DFT results

Within DFT (r2SCAN), CsCl-type PdTi is found to have a density of states within about 0.2 eV of the Fermi level of 1.440 states/eV per atom and a mean Fermi velocity of 3.748 10⁵ m/s.
HgTi₂C₂ in P4mm, no. 99 (+1.5% uniaxial strain along [110]) was studied in DFT (r2SCAN), where its density of states within about 0.2 eV of the Fermi level equals 0.282 states/eV per atom.
In experiments on WSe2 (monolayer, P63/mmc), the hole mass is 0.45 m_e (monolayer, temperature dependence of Shubnikov-de Haas oscillation amplitude). 2H-WSe₂ (+1.5% biaxial strain in the (0001) plane, other dimensions held) was studied in rev-vdW-DF2, where its hole mass (harmonic mean over directions) equals 0.834 m_e, its energy relative to the unstrained cell equals 6.231 meV/atom and its mean in-plane stress, positive in tension equals 3.229 GPa.
Within GW (G₀W₀@PBE), calcite-type GaBO₃ is found to have a computed band gap of 6.07 eV.
GaB₃P₄ in P-43m, no. 215 was studied in revPBE+D3(BJ) (remark: without LO-TO splitting), where its highest zone-center phonon frequency equals 737 cm-1.
MoCr₂N₃ in P-62c, no. 190 was studied in DFT-PBEsol, where its net magnetic moment equals 0.19 μB/atom.
In the lab, BiCuSe2 (phase not stated) shows a formation enthalpy of -105.9 kJ/mol, or -0.2744 eV/atom (298 K, EMF). BiCuSe₂ in R-3m, no. 166 was studied in DFT-PBEsol, where its formation energy equals -0.19 eV/atom.
Within DFT-PBEsol, AlAgLi₂ in F-43m, no. 216 is found to have a formation energy of -0.25 eV/atom.
Sc₂PbB₂O₇ in R32, no. 155 (-2% uniaxial strain along [0001]) was studied in DFT (r2SCAN), where its computed band gap equals 4.62 eV.
ordered In₀.₂Ga₀.₂Al₀.₆N in R3m, no. 160 (-1% biaxial strain in the (0001) plane) was studied in DFT-PBE, where its volume equals 11.7 Å³/atom.
Mg3Li2Au in P-3m1 (-1.5% biaxial strain in the (10-10) plane) was studied in PET-OMat-S (machine-learned potential), where its volume equals 17.9 Å³/atom.
Within DFT (r2SCAN), Ti₃CN₂ in Immm, no. 71 (+2.4% biaxial strain in the (010) plane) is found to have a density of states within about 0.2 eV of the Fermi level of 0.361 states/eV per atom, an energy relative to the unstrained cell of 20.48 meV/atom and a mean in-plane stress, positive in tension of 13.48 GPa.
SmMn4Co8 in I4/mmm was studied in DFT-PBE, where its formation energy equals 0.03 eV/atom.
Mn₅Se₈ in C2/m, no. 12 was studied in DFT-PBEsol, where its mean distance from the Se site to its first shell of neighbours equals 2.433 Å.
WSiC₂ in P3m1, no. 156 (+2.25% biaxial strain in the (0001) plane) was studied in PET-OMat-S (machine-learned potential) (remark: without LO-TO splitting), where its highest zone-center phonon frequency equals 714 cm-1.
Within SevenNet-l3i5 (machine-learned potential), Lu2GaAlO6 in R3 is found to have a shear modulus (Hill average) of 69.72 GPa, a Young's modulus (Hill average) of 184.9 GPa, an elastic constant C11 of 297.4 GPa, an elastic constant C12 of 152.9 GPa, an elastic constant C13 of 109.6 GPa and an elastic constant C33 of 267.6 GPa.
Within DFT-PBEsol, ordered Hf₀.₇₅Zr₀.₂₅O₂ in P-4m2, no. 115 (+0.75% biaxial strain in the (100) plane) is found to have a lattice constant c of 10.36 Å, a density of 9.524 g/cm³, a mean distance to the nearest neighbour of 2.059 Å, a shortest distance from Zr to its first shell of neighbours of 2.063 Å, a longest distance from Zr to its first shell of neighbours of 2.075 Å and a strain normal to the (100) plane of -0.583 %.
Within SevenNet-0 (machine-learned potential), ordered NiGe₀.₁₂₅Si₀.₈₇₅ in Pm, no. 6 is found to have a shear modulus (Hill average) of 37.01 GPa and a Young's modulus (Hill average) of 103.2 GPa.
Within r2SCAN+SOC, Mo₂W₅C₇ in Cm, no. 8 is found to have a density of states within about 0.4 eV of the Fermi level of 0.158 states/eV per atom.
Experiment gives Si3N4 (P31c) at ambient pressure an optical gap of 5.6 eV (powder, diffuse reflectance edge). Within HSEsol, α-Si₃N₄ (at 3 GPa) is found to have a computed band gap of 5.98 eV.
ordered Hf₀.₅Zr₀.₅Ge₀.₅Si₀.₅O₄ in I-4, no. 82 (-0.8% biaxial strain in the (001) plane) was studied in DFT-PBE, where its mean electron effective mass equals 1.62 m_e.
NbTiZrN₃ in Imm2, no. 44 was studied in DFT-PBE, where its volume equals 10.9 Å³/atom.
An isolated sheet of CoC₂N₂S₂ (+1.5% uniaxial strain in its plane, at right angles to a shortest lattice vector) was studied in MACE-MPA-0 (machine-learned potential), where its lowest optical phonon at the zone centre (negative if imaginary) equals 154.7 cm⁻¹.
In experiments on CdCl2 (R-3m), the band gap is 6.4 eV (single crystal, near-normal-incidence reflectance). Within HSEsol, CdCl₂ in P-4m2, no. 115 is found to have a computed band gap of 4.20 eV.